Crystal	Space group	Case	Theory	Remark	Highest Γ-point phonon frequency [cm-1]	observed
B2 CoAl	Pm-3m	-	PET-OMat-S (machine-learned potential)	without LO-TO splitting	326	-
PtHg2Zn3	P4/mmm	-	r2SCAN meta-GGA	without LO-TO splitting	166	-
AgZn₂InSe₄	I-42m	-	HSE06 hybrid DFT	without LO-TO splitting	221	-
scrutinyite (PbO₂)	-	-	r2SCAN meta-GGA	without LO-TO splitting	623	PbO2 (P42/mnm): highest zone-centre phonon 653 cm⁻¹ (Raman)
SnSi₆C	P3m1	-	GFN1-xTB (tight binding)	without LO-TO splitting	501	-
La₂BiAs	R-3m	-	PET-OMAD-S (machine-learned potential)	without LO-TO splitting	124	-
KBC	P-6m2	-	r2SCAN meta-GGA	without LO-TO splitting	987	-
KRbRuO₂Cl₄	I-4m2	-	DFT (PBEsol)	without LO-TO splitting	896	-
CuGe₄S₂Se₃	R3m	-	DFT (PBEsol)	without LO-TO splitting	319	-
Ca₂Au₂AsP	P3m1	+5.4% shear strain between [0001] and [11-20]	SG4	without LO-TO splitting	231	-
Ge₃C	R3m	-	DFT (PBEsol)	without LO-TO splitting	619	-
PtGe	P2₁3	-	r2SCAN meta-GGA	without LO-TO splitting	184	-